Simulation summary

DFT (r2SCAN) run on cubic Cs₂CuSbCl₆ finished: calculated minimum direct energy gap = 1.848 eV
DD-r2SCANH run on orthorhombic ordered AlP₀.₅As₀.₅ [Pmn2₁, No. 31], uniaxially strained by +2.4% along [010] finished: calculated minimum direct energy gap = 2.610 eV
HSE03 run on orthorhombic C₁₀H₆N₄O₄ [Fmmm, No. 69], under an applied pressure of 0.5 GPa finished: calculated minimum direct energy gap = 2.723 eV
DFT (r2SCAN) run on GaSiO3 [P-31m], +2.25% shear strain between [1-100] and [0001] finished: calculated minimum direct energy gap = 4.514 eV
hybrid DFT (HSE06) run on tetragonal BaHfSn₂O₆ [P4mm, No. 99] finished: calculated minimum direct energy gap = 4.332 eV
DD-RSH-CAM run on rock salt yttrium mononitride [Fm3̄m, No. 225], ε = +1.5% along [001], all other strain components zero finished: calculated minimum direct energy gap = 1.578 eV [observed: unstrained YN (Fm-3m): smallest direct gap 1.45 eV (powder, optical absorption edge)]
DFT (r2SCAN) run on tetragonal BeCd₃S₄ [I4̄2m, No. 121], uniaxially strained by +2% along [110] finished: calculated minimum direct energy gap = 2.091 eV
hybrid DFT (HSE06) run on cubic CaH₂ (calcium hydride) [Fm3̄m, No. 225] finished: calculated minimum direct energy gap = 4.192 eV, median ħω of optical transitions = 7.977 eV, energy difference ΔE with respect to the P63/mmc phase = -41.04 meV per atom
hybrid DFT (HSE06) run on monoclinic LuCuSSe [C2/m, No. 12], in the ScCuSSe lattice finished: calculated minimum direct energy gap = 2.070 eV
HSE06+D3(BJ) run on SiCl2F3I [Cmce], at 2 GPa finished: calculated minimum direct energy gap = 3.686 eV, harmonic mean of the directional hole effective masses = 1.076 m₀
GFN1-xTB (tight binding) run on rhombohedral CSi₅ [R32, No. 155], ε_biax = +1% in the (0001) plane, all other strains zero finished: calculated minimum direct energy gap = 0.584 eV
GW (G₀W₀@r2SCAN) run on orthorhombic Ba₃ZrTi₂O₉ [Amm2, No. 38] finished: calculated minimum direct energy gap = 3.717 eV
N12-SX run on Lu2Al3P3S3 [Pmm2] finished: calculated minimum direct energy gap = 2.689 eV
hybrid DFT (HSE06) run on monoclinic InGaAlSb₃ [Cm, No. 8], uniaxially strained by -1.5% along [001] (remark: doubtful: the k-mesh, or the interpolation on it, may be too coarse) finished: calculated minimum direct energy gap = 1.020 eV
MS2 run on tetragonal ordered Si₀.₅Ge₀.₅ [I4̄, No. 82] finished: calculated minimum direct energy gap = 1.571 eV
DFT-LDA run on BeZnSe2 [Pmc21] finished: calculated minimum direct energy gap = 2.140 eV
hybrid DFT (HSE06) run on tetragonal SiO₂ (silicon dioxide) [I4₁/amd, No. 141], relaxed from anatase finished: calculated minimum direct energy gap = 9.177 eV [observed: SiO2 (P42/mnm): optical gap 8.75 eV (single crystal, 290 K, optical absorption threshold)]
hybrid DFT (HSE06) run on orthorhombic CdHg₂SSe₂ [Imm2, No. 44] finished: calculated minimum direct energy gap = 0.479 eV
hybrid DFT (HSE06) run on Zn7S5SeTe [R3m], +1.5% uniaxial strain along [0001] finished: calculated minimum direct energy gap = 1.066 eV, E_strained − E_unstrained = 1.675 meV per atom, uniaxial stress (+ tensile, − compressive) = 1.663 GPa
hybrid DFT (HSE06) run on orthorhombic Sr₂CaBi₂ [Cmc2₁, No. 36] finished: calculated minimum direct energy gap = 0.765 eV
SCAN run on tetragonal CaAgTeF [P4/nmm, No. 129], uniaxially strained by -1% along [001] finished: calculated minimum direct energy gap = 1.692 eV
r2SCAN0 run on Pb2Cu2ZnO2S2 [I4/mmm] finished: calculated minimum direct energy gap = 2.634 eV
hybrid DFT (HSE06) run on rock salt zinc(II) oxide [Fm3̄m, No. 225], ε = +1.5% along [001], all other strain components zero finished: calculated minimum direct energy gap = 3.728 eV, E_strained − E_unstrained = 1.643 meV per atom, uniaxial stress (+ tensile, − compressive) = 3.510 GPa [observed: unstrained ZnO (wurtzite, P63mc): band gap 3.2 eV]
QSGW run on hexagonal CsCuSe [P6₃/mmc, No. 194], in the TlCuSe lattice finished: calculated minimum direct energy gap = 3.069 eV
DFT-LDA run on trigonal InAl₅P₂As₄ [P3m1, No. 156], under an applied pressure of 0.5 GPa finished: calculated minimum direct energy gap = 1.190 eV
DD-r2SCANH run on orthorhombic Si₂CN₄ [Aea2, No. 41] finished: calculated minimum direct energy gap = 7.340 eV
DFT-LDA run on chalcopyrite zinc germanium arsenide, under an applied pressure of 1 GPa finished: calculated minimum direct energy gap = 0.307 eV [observed: ZnGeAs2 (chalcopyrite, I-42d) at ambient pressure: band gap 1.15 eV (300 K)]
hybrid DFT (HSE06) run on Ga5AlAs2Sb4 [C2] finished: calculated minimum direct energy gap = 0.993 eV
hybrid DFT (HSE06) run on orthorhombic K₂SnAs₂ [Ibam, No. 72], uniaxially strained by +1.6% along [010] finished: calculated minimum direct energy gap = 1.791 eV, E_strained − E_unstrained = 0.599 meV per atom, uniaxial stress (+ tensile, − compressive) = 0.362 GPa
HSEsol run on tetragonal Yb₄Sb₂O [I4/mmm, No. 139], in the Eu₄Sb₂O lattice (remark: 4f levels left out) finished: calculated minimum direct energy gap = 1.544 eV
DFT (PBEsol) run on In2Al2PAs3 [Cmm2], -3% biaxial strain in the (001) plane finished: calculated minimum direct energy gap = 0.844 eV
HSE06+D3 run on monoclinic SnIBr₂ [C2/m, No. 12] finished: calculated minimum direct energy gap = 3.050 eV, harmonic mean of the directional hole effective masses = 2.483 m₀